First-principles data

At the SevenNet-l3i5 (machine-learned potential) level, MoNbTi2O8 in C2/m (at p = 8 GPa) shows a V/N of 11.2 Å³/atom.

At the LDA level, ruthenium tetroxide in C2/c (under biaxial strain of +0.75% in the (100) plane) shows a V/N of 13.1 Å³/atom.

At the optB88-vdW level, WMoAgAl5 in P4/mmm (under biaxial strain of +1.2% in the (100) plane) shows a V/N of 15.9 Å³/atom.

At the PBEsol level, LiIn in Pm-3m shows a V/N of 18.6 Å³/atom. Measurements on LiIn (Fd-3m) find a volume of 19.53 Å³/atom (diffraction).